formula  space group  case  theory  remark  result  experimental value
ordered Hf0.5Zr0.5  Cmmm, no. 65  -  PET-OMAD-S (machine-learned potential)  without LO-TO splitting  highest zone-center phonon 126 cm-1  -
AlCu  Cmmm  on the lattice of CoCu  GGA-PBE  -  density of states within about 0.2 eV of the Fermi level 0.252 states/eV per atom; mean Fermi velocity 9.692 10⁵ m/s  -
ordered Zr0.5Ti0.5N  R-3m, no. 166  +0.8% biaxial strain parallel to (0001)  GGA-PBE  -  strain normal to the (0001) plane -0.628 %  -
ScInS3  -  freestanding sheet, lattice parameters set to ScInSe3 values  HSE  doubtful  ionization potential 6.14 eV  -
Cd3ZnSSe3  Cm  +2% biaxial strain in the (001) plane  Stillinger-Weber (force field)  -  volume 26.2 Å³/atom  -
Li2TaNbO6  I4mm  +1.5% biaxial strain in the (001) plane, other dimensions held  BLYP  -  energy relative to the unstrained cell 5.161 meV/atom; mean in-plane stress, positive in tension 4.696 GPa  -
ordered Ge0.375Si0.625  P3m1, no. 156  -1.5% biaxial strain parallel to (0001)  DFT-LDA  without LO-TO splitting  highest zone-center phonon 501 cm-1  -
PtTe  P4_2/mmc, no. 131  -  r²SCAN  -  lowest optical phonon at the zone centre (negative if imaginary) 80.60 cm⁻¹  -
GeTiO4  P-3m1, no. 164  under uniaxial strain of +0.75% in the [11-20] direction  rigid-ion Morse (force field)  -  volume 22.0 Å³/atom  -
CoAl  P2_13, no. 198  (111) in-plane biaxial strain of +3.6%, no out-of-plane cell relaxation  EAM (force field)  -  energy relative to the unstrained cell 15.93 meV/atom; mean in-plane stress, positive in tension 4.685 GPa  -
Ta3WMo3  R3m, no. 160  -  PET-OMat-S (machine-learned potential)  without LO-TO splitting  highest zone-center phonon 234 cm-1  -
MnZn4S5  P3m1, no. 156  10% unlike-species pairs, P3m1 ordering  SevenNet-0 (machine-learned potential)  -  formation energy -0.75 eV/atom  -
WSSe  Cm, no. 8  -1.6% biaxial strain parallel to (100)  DFT-LDA  -  hole mass (harmonic mean over directions) 0.843 m_e  -
rock-salt CsF  Fm-3m  -  DFT-LDA  -  theoretical smallest direct gap 5.418 eV  -
TiSiO4  Cmmm, no. 65  -  GGA-PBEsol  doubtful  static dielectric constant 103.1  Ti0.5Si0.5O2 (alloy): static permittivity = 23 (sol-gel film calcined at 600 C, 0.5 kHz to 13 MHz, approximate)
W2IrCu  Pmm2, no. 25  lattice parameters set to W2IrPt values  PW91  -  density of states within about 0.2 eV of the Fermi level 0.688 states/eV per atom; mean Fermi velocity 3.893 10⁵ m/s  -
Sr2RuNbO6  P4/mmm  +2% uniaxial strain along [001]  SevenNet-0 (machine-learned potential)  -  energy relative to the unstrained cell 3.028 meV/atom; uniaxial stress, positive in tension 3.639 GPa  -
HfSi5N8  F-43m, no. 216  -  GFN1-xTB (tight binding)  -  volume 9.7 Å³/atom  -
Ga5ScN6  R3, no. 146  -  GFN1-xTB (tight binding)  -  lowest optical phonon at the zone centre (negative if imaginary) 84.02 cm⁻¹  -
YSc4InN6  Cm, no. 8  +2% biaxial strain parallel to (100)  HSE  -  theoretical smallest direct gap 1.664 eV  -
In2O3  C2/m, no. 12  -  LAK  doubtful: it includes the strain energy of another functional's geometry  formation energy -1.94 eV/atom  In2O3 (Ia-3): formation enthalpy = -930.9 kJ/mol (298 K)
K5AgS3  P-62m  -3% biaxial strain in the (0001) plane  MACE-MPA-0 (machine-learned potential)  -  volume 31.3 Å³/atom  -
TlPbI3  Pm-3m, no. 221  under 4 GPa  HSE  -  theoretical smallest direct gap 1.307 eV  TlPbI3 (Cmcm) at ambient pressure: band gap = 2.3 eV
WMo3S8  Pmm2  -  PBE+D3(BJ)  -  lattice constant a 3.150 Å; lattice constant b 12.09 Å; lattice constant c 5.456 Å; density 5.822 g/cm³; mean distance to the nearest neighbour 2.400 Å; shortest distance from Mo to its first shell of neighbours 2.399 Å  -
CaMg2  P6_3/mmc, no. 194  -  GGA-PBEsol  doubtful: the k-mesh, or the interpolation on it, may be too coarse  lattice constant a 6.228 Å; lattice constant c 9.862 Å  a = 6.253, c = 10.143 Å (diffraction)
Sc2InGaO6  R3  +1% biaxial strain in the (0001) plane  DFT-LDA  -  volume 11.3 Å³/atom  -
ZnSnN2  P-6m2  -  r²SCAN  -  theoretical band gap 0.00 eV  -
CdCuO2  R3m  -  DFT-LDA  -  volume 13.1 Å³/atom  -
Ir5B4  P6_3/mmc, no. 194  -  r²SCAN  -  density of states within about 0.4 eV of the Fermi level 0.370 states/eV per atom  -
Cs3TaNb2O9  P4mm, no. 99  -  GGA-PBEsol  -  formation energy -2.59 eV/atom  -
Ti3AlC2  P63/mmc  -  PET-OMAD-S (machine-learned potential)  -  volume 12.4 Å³/atom  -
Ba2BiTaO6  Amm2, no. 38  input geometry with Cm symmetry  MACE-MPA-0+D3(BJ) (machine-learned potential)  -  volume 16.8 Å³/atom  -